According to DFT (PBEsol), tetragonal Gd2 O3 in P4̄m2 has a ρ_calc of 7.561 g/cm^3, an average nearest-neighbor distance ⟨d_NN⟩ of 2.286 angstrom, an a of 3.787 angstrom, a c of 5.550 angstrom and a minimum distance from Gd to any other atom of 2.242 angstrom. In experiments on Gd2 O3 (cubic, Ia-3), the density is 7.618 g/cm³.
At the DFT (PBEsol) level, Zr2RhGa in Pmmm shows a ρ_calc of 8.401 g/cm^3, an average nearest-neighbor distance ⟨d_NN⟩ of 2.857 angstrom, an a of 3.098 angstrom, a lattice parameter b of 3.740 angstrom, a c of 6.056 angstrom and an average of the 12 shortest interatomic distances from the Zr site of 2.929 angstrom.
At the DFT (PBEsol) level, CsCl-type MgLu shows a ρ_calc of 6.605 g/cm^3, an average nearest-neighbor distance ⟨d_NN⟩ of 3.193 angstrom, an a of 3.686 angstrom and an average of the 8 shortest interatomic distances from the Lu site of 3.193 angstrom. Experiment gives MgLu (Pm-3m) a = 3.7 Å (CsCl type).
According to DFT (PBE), tetragonal Cl6 Cu1 Fe1 K2 in P4/mmm has a ρ_calc of 2.822 g/cm^3, an average nearest-neighbor distance ⟨d_NN⟩ of 2.611 angstrom, an a of 4.862 angstrom, a c of 10.21 angstrom and an average first-shell bond length around the Cl site of 2.421 angstrom.
According to DFT (PBE), NiAs in P63/mmc (started as wurtzite) has a ρ_calc of 6.399 g/cm^3, an average nearest-neighbor distance ⟨d_NN⟩ of 2.337 angstrom, an a of 4.047 angstrom, a c of 4.888 angstrom and a minimum distance from Ni to any other atom of 2.337 angstrom. Measurements on it find a = 3.638, c = 5.059 Å (NiAs type (B8)). Measurements on NiAs (nickeline, P63/mmc) find a density of 7.8 g/cm³ (printed as specific gravity).
At the DFT (PBEsol) level, monoclinic Al2 In1 N6 Sc3 in Cm shows a ρ_calc of 4.377 g/cm^3, an average nearest-neighbor distance ⟨d_NN⟩ of 2.028 angstrom, an a of 10.83 angstrom, a lattice parameter b of 3.544 angstrom, a c of 7.665 angstrom and a β (conventional cell) of 90.24 degrees.
According to r2SCAN meta-GGA, rhombohedral O3 Sb1 Sc1 in R3̄ has a ρ_calc of 5.209 g/cm^3, an average nearest-neighbor distance ⟨d_NN⟩ of 2.058 angstrom, an a of 5.753 angstrom, a c of 14.33 angstrom and an average of the 6 shortest interatomic distances from the Sc site of 2.156 angstrom.
According to DFT (PBE), orthorhombic Hf1 Nb1 O8 Zr2 in Pmm2 has a ρ_calc of 7.120 g/cm^3, an average nearest-neighbor distance ⟨d_NN⟩ of 2.066 angstrom, an a of 3.603 angstrom, a lattice parameter b of 3.603 angstrom, a c of 10.45 angstrom and an average of the 4 shortest interatomic distances from the Nb site of 2.046 angstrom.
At the DFT (PBEsol) level, 2H delafossite CuInO₂ shows a ρ_calc of 6.380 g/cm^3, an average nearest-neighbor distance ⟨d_NN⟩ of 1.915 angstrom, an a of 3.310 angstrom, a c of 11.54 angstrom and an average of the 6 shortest interatomic distances from the In site of 2.185 angstrom.
At the DFT (PBE) level, rhombohedral Li2 Nb1 O6 Sb1 in R3 shows a ρ_calc of 4.620 g/cm^3, an average nearest-neighbor distance ⟨d_NN⟩ of 1.992 angstrom, an a of 5.277 angstrom, a c of 14.51 angstrom and an average of the 6 shortest interatomic distances from the Sb site of 2.023 angstrom.
According to DFT (PBE), orthorhombic Ge1 Se4 Sn1 in Cmmm has a ρ_calc of 5.251 g/cm^3, an average nearest-neighbor distance ⟨d_NN⟩ of 2.633 angstrom, an a of 9.005 angstrom, a lattice parameter b of 9.057 angstrom, a c of 3.934 angstrom and an average of the 3 shortest interatomic distances from the Se site of 2.677 angstrom.
According to DFT (PBEsol), cubic K3Sb in Fm-3m has a ρ_calc of 2.681 g/cm^3, an average nearest-neighbor distance ⟨d_NN⟩ of 3.636 angstrom, an a of 8.398 angstrom and an average of the 8 shortest interatomic distances from the K site of 3.636 angstrom. Measurements on K3Sb (Fm-3m) find a density of 2.59 g/cm³ (cubic, X-ray density) and a = 8.49 Å.
According to r2SCAN meta-GGA, tetragonal Ir2 Ni1 Si6 in I4/mmm has a ρ_calc of 7.769 g/cm^3, an average nearest-neighbor distance ⟨d_NN⟩ of 2.400 angstrom, an a of 3.941 angstrom, a c of 16.84 angstrom and an average of the 8 shortest interatomic distances from the Ir site of 2.450 angstrom.
According to DFT (PBEsol), cubic Co2 Fe1 Si1 in Fm3̄m (-1% equibiaxial strain in (001)) has a ρ_calc of 7.800 g/cm^3, an average nearest-neighbor distance ⟨d_NN⟩ of 2.408 angstrom, a smallest first-neighbour distance of silicon of 2.408 angstrom, a longest Si–neighbour distance in the first coordination sphere of 2.408 angstrom and a lattice strain perpendicular to the (001) planes of 1.691 %.
At the DFT (PBEsol) level, BaTiGa4 in P6/mmm shows a ρ_calc of 6.093 g/cm^3 and an average of the 12 shortest interatomic distances from the Ba site of 3.484 angstrom.
At the DFT (PBEsol) level, zinc blende InP in F4̄3m (+2.4% equibiaxial strain in (001)) shows a ρ_calc of 4.675 g/cm^3, an average nearest-neighbor distance ⟨d_NN⟩ of 2.564 angstrom, a smallest first-neighbour distance of phosphorus of 2.564 angstrom, a longest P–neighbour distance in the first coordination sphere of 2.564 angstrom and a lattice strain perpendicular to the (001) planes of -2.737 %. When unstrained InP (cubic -43m, F-43m) is measured, the density is 4787 kg/m³.
At the DFT (PBEsol) level, monoclinic N6 Sc5 Y1 in C2/m shows a ρ_calc of 4.713 g/cm^3, an average nearest-neighbor distance ⟨d_NN⟩ of 2.234 angstrom, an a of 16.67 angstrom, a lattice parameter b of 3.208 angstrom, a c of 5.560 angstrom and a β (conventional cell) of 109.5 degrees.
At the r2SCAN meta-GGA level, orthorhombic Ca1 O6 Sr1 Ta2 in Imm2 shows a ρ_calc of 7.614 g/cm^3, an average nearest-neighbor distance ⟨d_NN⟩ of 2.120 angstrom, an a of 5.654 angstrom, a lattice parameter b of 7.949 angstrom, a c of 5.683 angstrom and an average of the 6 shortest interatomic distances from the Ta site of 2.025 angstrom.
According to rev-vdW-DF2, trigonal B2 N3 Sb1 in P3m1 has a ρ_calc of 4.610 g/cm^3, an average nearest-neighbor distance ⟨d_NN⟩ of 1.769 angstrom, an a of 2.735 angstrom, a c of 20.61 angstrom and an average first-shell bond length around the Sb site of 2.203 angstrom.
According to DFT (PBEsol), MgAgAs-type LuNiSb has a ρ_calc of 9.983 g/cm^3, an average nearest-neighbor distance ⟨d_NN⟩ of 2.678 angstrom, an a of 6.184 angstrom and an average of the 4 shortest interatomic distances from the Lu site of 2.678 angstrom. In experiments on it, a = 6.226 Å (295 K, powder X-ray diffraction).
At the DFT-LDA level, cubic Al1 Ni2 Ti1 in Fm3̄m shows a ρ_calc of 6.638 g/cm^3, an average nearest-neighbor distance ⟨d_NN⟩ of 2.500 angstrom, an a of 5.773 angstrom and an average of the 8 shortest interatomic distances from the Ni site of 2.500 angstrom. In experiments on Al1 Ni2 Ti1 (Fm-3m), the density is 6.38 g/cm³ (DO3) and a = 5.87 Å.
According to r2SCAN meta-GGA, TaS in P-6m2 has a ρ_calc of 11.50 g/cm^3, an average nearest-neighbor distance ⟨d_NN⟩ of 2.514 angstrom, an a of 3.269 angstrom, a c of 3.322 angstrom and an average of the 6 shortest interatomic distances from the Ta site of 2.514 angstrom. In the lab, TaS (phase not stated) shows a density of 9.2 g/cm³.
According to DFT (PBEsol), tetragonal Al1 La1 O3 in I4/mcm has a ρ_calc of 6.588 g/cm^3, an average nearest-neighbor distance ⟨d_NN⟩ of 2.022 angstrom, an a of 5.329 angstrom, a c of 7.593 angstrom and a minimum distance from Al to any other atom of 1.898 angstrom. Experimentally, Al1 La1 O3 (perovskite, R-3c) has a density of 6.532 g/cm³ (from unit-cell volume).
At the DFT (PBE) level, monoclinic Ir1 Mo1 Se2 Te2 in P2/m shows a ρ_calc of 8.595 g/cm^3, an average nearest-neighbor distance ⟨d_NN⟩ of 2.600 angstrom, an a of 5.355 angstrom, a lattice parameter b of 3.917 angstrom, a c of 6.468 angstrom and a β (conventional cell) of 92.99 degrees.